When TlNaO2 (R-3m) (at p = 4.5 GPa) is calculated with PET-OMAD-S (machine-learned potential), the mean lattice thermal conductivity at 300 K is 6.249 W/(m K), the lattice thermal conductivity across the c axis at 300 K is 6.868 W/(m K), the lattice thermal conductivity along the c axis at 300 K is 5.010 W/(m K) and the mean lattice thermal conductivity at 300 K with a single isotope of each element is 6.257 W/(m K).
We ran mBJ on Cd3S2Se (I-4m2) and found that its computed smallest direct gap is 2.325 eV.
We ran DFT (LDA) on AuLi2Ge (F-43m) and found that its density of states within about 0.2 eV of the Fermi level is 0.249 states/eV per atom and its mean Fermi velocity is 9.912 10⁵ m/s.
We ran rev-vdW-DF2 on rock-salt BaS (Fm-3m) and found that its volume is 32.4 Å³/atom. As measured, it has a volume of 32.58 Å³/atom (diffraction).
When Rh2YSi2 (I4/mmm) is calculated with DFT-r2SCAN, the density of states within about 0.2 eV of the Fermi level is 0.412 states/eV per atom, the Drude plasma energy (mean over directions) is 4.277 eV, the Drude plasma energy (in the basal plane) is 3.659 eV, the Drude plasma energy (along c) is 5.301 eV, the resistivity times mean free path, ρλ (mean over directions) is 15.87 10⁻¹⁶ Ω m² and the resistivity times mean free path, ρλ (in the basal plane) is 19.84 10⁻¹⁶ Ω m².
We ran DFT-PBEsol on rhombohedral NaN3 (remark: without LO-TO splitting) and found that its highest zone-center phonon frequency is 2213 cm-1.
We ran PET-OMat-S (machine-learned potential) on β-AgLi (Pm-3m) (+2% equibiaxial strain in (110)) and found that its lowest optical phonon at the zone centre (negative if imaginary) is 276.0 cm⁻¹.
When Ga3Pt2 (P-3m1) is calculated with DFT-r2SCAN, the resistivity times mean free path, ρλ (along c) is 25.34 10⁻¹⁶ Ω m².